DFT results

Task: estimate the PBEsol result for orthorhombic AuCuIn₈ (C222, orthorhombic) (remark: doubtful).
Answer: electronic density of states near the Fermi level (within about 0.2 eV) 0.367 states/eV per atom

Task: estimate the LDA result for hexagonal Au₄Ge₃Si₃ (P6̄m2, hexagonal).
Answer: electronic density of states near the Fermi level (within about 0.2 eV) 0.425 states/eV per atom

Q: What does PBE give for rhombohedral AgMg (R3̄m, rhombohedral)?
A: The electronic density of states near the Fermi level (within about 0.2 eV) is 0.321 states/eV per atom.

Task: estimate the PBE result for orthorhombic HfTi₃ (Imm2, orthorhombic) (under uniaxial strain of -1.2% in the [100] direction).
Answer: electronic density of states near the Fermi level (within about 0.2 eV) 1.043 states/eV per atom and Fermi velocity averaged over the Fermi surface 2.651 10⁵ m/s

Q: What does PBE give for orthorhombic Pt₃Cd₃Ga₂ (Pmm2, orthorhombic) (+1.6% strain along the [001] axis, no transverse cell relaxation)?
A: The electronic density of states near the Fermi level (within about 0.2 eV) is 0.333 states/eV per atom, the strain energy per atom is 1.244 meV/atom and the longitudinal stress in uniaxial tension (+) or compression (−) is 1.472 GPa.

Task: estimate the SCAN result for hexagonal ScVPSb (P6₃mc, hexagonal) (external pressure of 15 GPa) (remark: doubtful).
Answer: electronic density of states near the Fermi level (within about 0.2 eV) 0.231 states/eV per atom

Task: estimate the AM05 result for PbLaSn2O6 (R32).
Answer: electronic density of states near the Fermi level (within about 0.2 eV) 0.136 states/eV per atom

Q: What does r²SCAN give for AuTlSe2 (I-4m2) (+0.5% biaxial strain in the (001) plane)?
A: The electronic density of states near the Fermi level (within about 0.2 eV) is 0.743 states/eV per atom, the Fermi velocity averaged over the Fermi surface is 3.922 10⁵ m/s, the strain energy per atom is 0.138 meV/atom and the average in-plane stress (σ_xx + σ_yy)/2 (tensile > 0) is 0.120 GPa.

Task: estimate the PBEsol result for tetragonal HfZr₂VN₄ (P4mm, tetragonal) ((001) in-plane biaxial strain of +2%).
Answer: electronic density of states near the Fermi level (within about 0.2 eV) 0.527 states/eV per atom, spin polarisation near the Fermi level 35.80 % and highest spin magnetic moment among all atomic sites 1.324 μ_B

Q: What does AM05 give for BaYAs (I4/mmm) (-2% biaxial strain in the (110) plane)?
A: The electronic density of states near the Fermi level (within about 0.2 eV) is 0.949 states/eV per atom, the strain energy per atom is 10.46 meV/atom and the average in-plane stress (σ_xx + σ_yy)/2 (tensile > 0) is -3.209 GPa.

Q: What does LDA give for trigonal VSnS₂Se₂ (P3m1, trigonal) ((0001) in-plane biaxial strain of -1%)?
A: The electronic density of states near the Fermi level (within about 0.2 eV) is 0.353 states/eV per atom, the spin polarisation near the Fermi level is 70.80 % and the highest spin magnetic moment among all atomic sites is 1.358 μ_B.

Task: estimate the MS2 result for TaC (R3m).
Answer: electronic density of states near the Fermi level (within about 0.2 eV) 0.428 states/eV per atom

Q: What does PBE give for orthorhombic PtPdSi₂ (Pmn2₁, orthorhombic) ((100) in-plane biaxial strain of +2.4%)?
A: The electronic density of states near the Fermi level (within about 0.2 eV) is 0.268 states/eV per atom, the strain energy per atom is 10.12 meV/atom and the average in-plane stress (σ_xx + σ_yy)/2 (tensile > 0) is 4.219 GPa.

Task: estimate the vdW-DF-C09 result for NbAs2 (C2/m) (+1.5% shear strain between [010] and [100]) (remark: doubtful).
Answer: electronic density of states near the Fermi level (within about 0.2 eV) 0.092 states/eV per atom

Task: estimate the PBE result for SnAl2 (Immm) (-1.6% biaxial strain in the (010) plane).
Answer: electronic density of states near the Fermi level (within about 0.2 eV) 0.448 states/eV per atom, Fermi velocity averaged over the Fermi surface 13.82 10⁵ m/s and average in-plane stress (σ_xx + σ_yy)/2 (tensile > 0) -1.927 GPa

Q: What does SCAN give for hexagonal SiIrGe (P6₃/mmc, hexagonal)?
A: The electronic density of states near the Fermi level (within about 0.2 eV) is 0.704 states/eV per atom.

Q: What does PBE give for tetragonal PtNi₂ (I4/mmm, tetragonal) (lattice parameters set to PtCu₂ values)?
A: The electronic density of states near the Fermi level (within about 0.2 eV) is 1.555 states/eV per atom, the Fermi velocity averaged over the Fermi surface is 2.668 10⁵ m/s, the spin polarisation near the Fermi level is -66.55 %, the highest spin magnetic moment among all atomic sites is 0.721 μ_B, the Drude ħω_p (rms average over x, y and z) is 6.193 eV and the Drude ħω_p (ab-plane component) is 6.335 eV.

Task: estimate the PBE result for ilmenite (TiFeO₃).
Answer: electronic density of states near the Fermi level (within about 0.2 eV) 0.449 states/eV per atom, spin polarisation near the Fermi level -100 % and highest spin magnetic moment among all atomic sites 3.576 μ_B
When it is measured, the ordered moment is 4 μB (for Fe, approximate, neutron diffraction).

Q: What does PBEsol give for monoclinic Ti₂WNiSi₄ (Pm, monoclinic) ((001) in-plane biaxial strain of -1.2%)?
A: The electronic density of states near the Fermi level (within about 0.2 eV) is 0.438 states/eV per atom, the strain energy per atom is 3.276 meV/atom and the average in-plane stress (σ_xx + σ_yy)/2 (tensile > 0) is -3.410 GPa.

Q: What does PBEsol give for NbMoAl6 (P-6m2) (at 2.5 GPa)?
A: The electronic density of states near the Fermi level (within about 0.2 eV) is 0.631 states/eV per atom.

Q: What does PBE give for tetragonal ZrSi₂Ge₃ (I4̄m2, tetragonal)?
A: The electronic density of states near the Fermi level (within about 0.2 eV) is 0.482 states/eV per atom.

Task: estimate the vdW-DF-cx result for orthorhombic Ti₂TaVSi₄ (Pmm2, orthorhombic) ((001) in-plane biaxial strain of +0.5%).
Answer: electronic density of states near the Fermi level (within about 0.2 eV) 0.512 states/eV per atom

Q: What does PBEsol give for rhombohedral BiPb (R3̄m, rhombohedral) (remark: doubtful)?
A: The electronic density of states near the Fermi level (within about 0.2 eV) is 0.676 states/eV per atom.

Q: What does PBE give for cubic perovskite SrCoO₃ (Pm3̄m, cubic) ((001) in-plane biaxial strain of +1%)?
A: The electronic density of states near the Fermi level (within about 0.2 eV) is 0.680 states/eV per atom, the spin polarisation near the Fermi level is -74.92 % and the highest spin magnetic moment among all atomic sites is 1.794 μ_B.
When unstrained SrCoO3 (cubic perovskite, Pm-3m) is measured, the ordered moment is 2.1 μB (polycrystal, for Co, electrochemical synthesis).

Q: What does PBE give for CoNi2Ge6 (I4/mmm) (-0.5% biaxial strain in the (001) plane)?
A: The electronic density of states near the Fermi level (within about 0.2 eV) is 0.407 states/eV per atom, the strain energy per atom is 0.369 meV/atom and the average in-plane stress (σ_xx + σ_yy)/2 (tensile > 0) is -0.680 GPa.

Task: estimate the rSCAN result for monoclinic ZrWMo₂N₄ (P2/m, monoclinic) (external pressure of 3 GPa).
Answer: electronic density of states near the Fermi level (within about 0.2 eV) 0.443 states/eV per atom

Q: What does r²SCAN+rVV10 give for hexagonal Ti₂CS (P6₃/mmc, hexagonal)?
A: The electronic density of states near the Fermi level (within about 0.2 eV) is 0.236 states/eV per atom.

Task: estimate the PBEsol result for monoclinic Ni₃PdGe₄ (Pm, monoclinic).
Answer: electronic density of states near the Fermi level (within about 0.2 eV) 0.320 states/eV per atom

Q: What does PBE give for tetragonal HfTi₂N₃ (I4/mmm, tetragonal) ((100) in-plane biaxial strain of +1.2%)?
A: The electronic density of states near the Fermi level (within about 0.2 eV) is 0.385 states/eV per atom, the strain energy per atom is 4.665 meV/atom and the average in-plane stress (σ_xx + σ_yy)/2 (tensile > 0) is 5.994 GPa.

Task: estimate the PBEsol result for tetragonal LiNiO₂ (P4/mmm, tetragonal) ((110) in-plane biaxial strain of +1.5%).
Answer: electronic density of states near the Fermi level (within about 0.2 eV) 0.698 states/eV per atom, Fermi velocity averaged over the Fermi surface 3.514 10⁵ m/s, highest spin magnetic moment among all atomic sites 0.000 μ_B, strain energy per atom 3.834 meV/atom and average in-plane stress (σ_xx + σ_yy)/2 (tensile > 0) 5.562 GPa

Task: estimate the LAK result for cubic FeO (Fm3̄m, cubic) (+1% equibiaxial strain in (001), other strain components zero).
Answer: electronic density of states near the Fermi level (within about 0.2 eV) 0.592 states/eV per atom, Fermi velocity averaged over the Fermi surface 3.397 10⁵ m/s, spin polarisation near the Fermi level -99.89 % and highest spin magnetic moment among all atomic sites 3.700 μ_B
In experiments on FeO (Fm-3m), the ordered moment is 4.03 μB (for Fe, for the composition Fe₀.₉₉O, at 8 K, by neutron diffraction, on a powder).

Task: estimate the rev-vdW-DF2 result for monoclinic PdReS₄ (P2/m, monoclinic) (lattice parameters set to PtReS₄ values).
Answer: electronic density of states near the Fermi level (within about 0.2 eV) 0.594 states/eV per atom